Task: estimate the r²SCAN result for NiRhSi₃Ge [Cm, No. 8].
Answer: volumetric mass density 6.082 g/cm^3 and avg. NN distance rNN 2.366 Å

Task: estimate the r²SCAN result for TiSrN₂O₈ [C2/c, No. 15] (remark: doubtful).
Answer: me* 2.85 m_e

Task: estimate the r²SCAN result for GaNi₆Co [P4/mmm, No. 123].
Answer: unit-cell parameter a 3.507 Å, c-axis length 7.062 Å, volumetric mass density 9.192 g/cm^3 and avg. NN distance rNN 2.467 Å

Q: What does GGA-PBEsol give for InZn₂Pd₃ [P4/mmm, No. 123] (-3.6% axial strain in the [100] direction)?
A: The N(E) within ~0.2 eV of EF is 0.299 states/eV per atom, the strain-induced change in total energy is 0.883 meV atom⁻¹ and the uniaxial stress (tension positive) is -1.799 GPa.

Task: estimate the rev-vdW-DF2 result for P4Se2S3 [C2/c] (remark: doubtful).
Answer: mh* (harmonic average over directions) 0.684 m_e

Task: estimate the r²SCAN+D4 result for C₇H₃F₂P [P2₁/m, No. 11].
Answer: ΔHf -0.17 eV atom⁻¹

Q: What does PET-OMat-S (machine-learned potential) give for Cu₃FeC₆N₆ [P-31m, No. 162] (ε_biax = -1.5% in the (11-20) plane)?
A: The strain-induced change in total energy is 1.107 meV atom⁻¹ and the average in-plane stress (tensile positive) is -0.574 GPa.

Q: What does optB88-vdW give for Ge₃S₄Te₂ [C2/m, No. 12]?
A: The ΔHf is -0.16 eV atom⁻¹.

Task: estimate the SevenNet-0 (machine-learned potential) result for WPbO₄ [I4₁/amd, No. 141].
Answer: volume per atom 18.2 Å^3/atom
In experiments on WPbO4 (I41/a), the volume is 14.81 Å³/atom (290 K, diffraction).

Q: What does optB86b-vdW give for Pt₄Fe₃Si [I4/mmm, No. 139] (cell parameters taken from Fe₃Co₄Si)?
A: The N(E) within ~0.2 eV of EF is 1.026 states/eV per atom, the spin polarization P close to the Fermi level is -52.13 % and the largest local magnetic moment (spin contribution) is 2.308 μB.

Task: estimate the GGA-PBEsol result for NbAs [I4₁md, No. 109].
Answer: bulk modulus B0 177 GPa
When it is measured, the bulk modulus is 180 GPa (tetragonal, high-pressure XRD).

Task: estimate the LDA result for TiCs₂Br₄I₂ [Immm, No. 71].
Answer: volume per atom 31.9 Å^3/atom

Q: What does r²SCAN+D3(BJ) give for C₁₀H₆In₂F₄N₄ [C2/m, No. 12]?
A: The volume per atom is 12.2 Å^3/atom.

Q: What does MS-PBEl give for CuMn2InTe4 [I-42m]?
A: The me* is 0.24 m_e.

Task: estimate the r²SCAN+SOC result for TaWMo4CuIr [Pmm2] (+3% biaxial strain in the (010) plane).
Answer: calculated band gap Eg 0.00 eV

Task: estimate the r²SCAN result for ZnAg₂GeS₂Se₂ [Fmm2, No. 42].
Answer: me* 0.11 m_e